[r²SCAN] TaMgSrN₃ in Cmcm, orthorhombic: magnetic moment per atom = 0.00 μ_B/atom
[r²SCAN+rVV10] GaNaTe₂ in C2/c, monoclinic: magnetic moment per atom = 0.00 μ_B/atom
[r²SCAN] Na4Li11Sr8CuSi8O32 in I-4: magnetic moment per atom = 0.00 μ_B/atom
[r²SCAN, for the best-conducting or the mean polarisation] Ti₄C₃N in Pm3̄m, cubic, wavelength: 633, thickness: 10 (remark: above a zero of ε1 at 1.25 eV that is too damped to count): ħω_p of the lowest plasmon (most conductive polarisation or polarisation average) = 12.13 eV
[r²SCAN] NiFe₃Zr₂ (101) surface in Pmma, orthorhombic: γ_surf = 2.29 J/m2
[HSE] Be₂MgS₃ in R3m, rhombohedral: average volume per atom = 16.0 Å3/atom
[HSE] RbSi₁₁P₃ in P2/m, monoclinic: theoretical bandgap = 1.21 eV
[r²SCAN+rVV10] CaPb2S3 in C2/m: formation enthalpy = -1.26 eV/atom
[r²SCAN] Ru2Pt in R-3m, (0001) surface: molecular H₂O adsorption energy (DFT, r2SCAN) = -0.26 eV
[r²SCAN+rVV10] CuPdNi₈ in P4/m, tetragonal: formation enthalpy = 0.04 eV/atom
[r²SCAN] MoWO₆ in P2₁/c, monoclinic: bulk elastic modulus = 38 GPa
[r²SCAN] Ni₄MgP₂ in P4₂/mnm, tetragonal: bulk elastic modulus = 175 GPa
[r²SCANh] Sr₄SiTeSe in I2₁2₁2₁, orthorhombic: formation enthalpy = -1.41 eV/atom
[r²SCAN] pyrochlore Ti₂Y₂O₇: bulk elastic modulus = 204 GPa; vs measured: bulk modulus = 170.7 GPa (single crystal, resonant ultrasound spectroscopy)
[HSE] SnMg₂GeN₄ in Pc, monoclinic: theoretical lowest direct bandgap = 3.10 eV, theoretical E_gap with SO coupling = 3.10 eV, density = 4.82 g/cm3, formation energy ΔEcp relative to the most competing phases = 6 meV per atom
[RPBE] SnNiEr in P6₃mc, hexagonal, compare: structure (remark: 4f levels left out): Eg (RPBE) = 0.00 eV
[HSE] AlCd₂AgO₄ in I4̄, tetragonal: theoretical bandgap = 1.41 eV
[r²SCAN] Zr₂₁Lu₆C₂₆ in Fm3̄m, cubic: largest atomic magnetic moment = 0.02 Bohr magnetons, μ0M = 0.02 T, abs((N_↑ − N_↓)/(N_↑ + N_↓)) at EF = 8 %
[r²SCAN+rVV10] NbRaO₃ in Cmcm, orthorhombic: average volume per atom = 14.4 Å3/atom
[r²SCAN] NbTaTi₂C₄ in I4̄m2, tetragonal: theoretical bandgap = 0.00 eV
[r²SCAN] Mo₄TiHf₁₂Sc₇N₂₄H in P1, triclinic, no spin: average volume per atom = 11.0 Å3/atom
[HSE] CuBiO₂ in C2/c, monoclinic: magnetic moment per atom = 0.00 μ_B/atom
[PET-OMat corrected by r²SCAN+U, by classical dynamics] URb₂O₄ in I4/mmm, tetragonal, element: O, temperature: 1200, vacancies: 2: log₁₀ Dtr of O (or upper bound) at 1200 K for a vacancy fraction of 2% on its sublattice (classical MD, DFT-corrected potential) = -7.49 cm²/s, logarithm of the oxygen ion conductivity (or its upper limit) at 1200 K with 2% vacancies on the oxygen sublattice = -2.19 log₁₀ of S/cm, activation energy for O diffusion with 2% O vacancies from MD with a DFT-corrected potential = 0.81 eV
[r²SCAN+rVV10] HgNa₄Te₂ in P4/mmm, tetragonal: average volume per atom = 29.1 Å3/atom
[r²SCAN] SnCo₂Sb in P6̄m2, hexagonal: largest atomic magnetic moment = 1.30 Bohr magnetons, μ0M = 0.00 T, abs((N_↑ − N_↓)/(N_↑ + N_↓)) at EF = 0.00 %, energy by which FM order is favored over the best competing order = -10 meV per magnetic atom
[HSE] RbAuO₄H₄ in C2/m, monoclinic: theoretical bandgap = 4.13 eV
[r²SCAN+rVV10] GaZnAgTe₃ in Cm, monoclinic: magnetic moment per atom = 0.00 μ_B/atom
[DFT-LDA] GaLaN in P4/nmm, tetragonal: magnetic moment per atom = 0.00 μ_B/atom
[HSE06+D3] In₂BaSiSe₂S₄ in P3₁, trigonal: average volume per atom = 25.1 Å3/atom
[r²SCAN] Ir₂S₃O₁₂ (100) surface in Ia3̄d, cubic: WF = 6.51 eV
[r²SCAN] Mg2SeS in Pnma, (001) surface: IP = 5.97 eV
[r²SCAN] Pt₄MoW in Pmmm, orthorhombic: bulk elastic modulus = 306 GPa